- trigonal CaRh$_{2}$O$_{6}$ (P$\bar{3}$1m, No. 162), on the lattice of SrRh2O6: PBEsol net spin moment 0.24 μB per atom
- CmPd3 (Pm-3m), +3% uniaxial strain along [110], other dimensions held: PBEsol net spin moment 0.00 μB per atom
- monoclinic CoPtPdNi (P2/m, No. 10): r2SCAN net spin moment 0.86 μB per atom
- rhombohedral KTmS$_{2}$ (R$\bar{3}$m, No. 166): LDA (VWN) net spin moment 0.49 μB per atom
- UAuSb2 (P4/nmm): LDA (remark: not the ground state) net spin moment 0.55 μB per atom; vs experimental value: saturation moment per atom = 0.2 μB (1.9 K, spontaneous magnetization)
- tetragonal BaPrAlO$_{4}$ (I4mm, No. 107): LDA+U+SOC net spin moment 0.27 μB per atom
- MnPtCu2 (P4/mmm), at 7.5 GPa: r2SCAN net spin moment 1.16 μB per atom
- tetragonal Ag$_{2}$Cu$_{2}$O$_{3}$ (I4$_{1}$/amd, No. 141), at 6 GPa: PBEsol (remark: doubtful) net spin moment 0.06 μB per atom
- monoclinic Ni$_{2}$Fe$_{2}$Co$_{2}$Pd (Pm, No. 6), Pm order with 42% unlike pairs: PBEsol net spin moment 1.43 μB per atom
- tetragonal Mn$_{2}$Ir$_{2}$Co$_{2}$GaSi (P$\bar{4}$m2, No. 115): HSE06 net spin moment 1.24 μB per atom
- tetragonal Mn$_{2}$NiPd (P4/nmm, No. 129): r2SCAN (remark: not the ground state; doubtful: it relaxed to a cell whose proportions differ from the given one's by over 8%) net spin moment 2.27 μB per atom
- rhombohedral CoPtF$_{6}$ (R$\bar{3}$, No. 148): PBEsol net spin moment 0.38 μB per atom
- C10H12Cl2CuN4O2 (P-1): r2SCAN+D3(BJ) net spin moment 0.03 μB per atom
- monoclinic YVOSe$_{2}$ (C2/m, No. 12), spins ferromagnetic: r2SCAN net spin moment 0.40 μB per atom
- orthorhombic FeRuPtAu$_{5}$ (Pmm2, No. 25): r2SCAN net spin moment 0.68 μB per atom
- trigonal LaCeCu$_{2}$Si$_{2}$ (P$\bar{3}$m1, No. 164): HISS net spin moment 0.17 μB per atom